First-principles data

Q: What does DFT-r2SCAN give for Fe in Fm3̄m, cubic (remark: doubtful)?
A: The bulk modulus is 315 GPa.
In the lab, Fe (Im-3m) shows a bulk modulus of 160 GPa (approximate).

Task: estimate the DFT (LDA) result for KI in Fm-3m.
Answer: bulk modulus 17 GPa
In experiments on it, the bulk modulus is 12.7 GPa (4.2 K).